Calculated properties

Within r2SCAN, β-NiAl is found to have an elastic shear modulus of 84 GPa and an E of 219 GPa. When NiAl (Pm-3m) is measured, the shear modulus is 71.5 GPa (B2, 298 K) and the Young's modulus is 206 GPa (B2).
Mn4Ru2TlTe2 in P4/nmm was studied in r2SCAN, where its volumetric mass density equals 7.76 g/cm³, its energy of cohesion equals 3.83 eV atom⁻¹ and its DOS at the Fermi level equals 0.65 per eV per atom.
Within r2SCAN, Ni2B in I4/mcm is found to have a volumetric mass density of 8.32 g/cm³, a formation energy ΔE_cp relative to the most competing phases of -20 meV atom⁻¹, an energy of cohesion of 5.45 eV atom⁻¹ and a DOS at the Fermi level of 0.57 per eV per atom. In experiments on it, the density is 8.05 g/cm³ (tetragonal, theoretical density from lattice).
Within r2SCAN, LaMnRuO6 in P312 is found to have a magnetic moment per atom of 0.0 Bohr magnetons per atom.
V2SiO4 in Fd-3m was studied in r2SCAN, where its average volume per atom equals 10 Å^3/atom.
Within r2SCAN, CsCaBi in P4/nmm is found to have a magnetic moment per atom of 0.0 Bohr magnetons per atom.
beta-Li3Sb was studied in r2SCAN, where its average volume per atom equals 18 Å^3/atom. Measurements on it find a volume of 17.75 Å³/atom (diffraction).
KCoO2 in I-42d was studied in r2SCAN, where its largest atomic magnetic moment equals 2.54 μ_B, its μ_0M equals 0.00 T and its lowest energy among non-FM spin configurations, referenced to FM equals -311 meV per magnetic atom.
Within r2SCAN, PbFCl-type YSF is found to have a volumetric mass density of 4.77 g/cm³ and a formation energy ΔE_cp relative to the most competing phases of -16 meV atom⁻¹. As measured, it has a density of 4.79 g/cm³ (tetragonal PbFCl type, X-ray density).
MnFeCo2 in Fm-3m (double counting: fixed, kelvin: 600) was studied in PBEsol+DMFT at 600 K with a fixed double counting, where its magnetic-ion contribution to the states at the poorer edge of the DMFT gap (0 if there is no gap or a wide band sets it) equals 0.0 %.
FeZrF6 in Immm was studied in r2SCAN+U, where its computed energy band gap equals 3.1 eV.
LiFe2F6 in P42nm was studied in r2SCAN+U, where its E_f equals -2.7 eV atom⁻¹.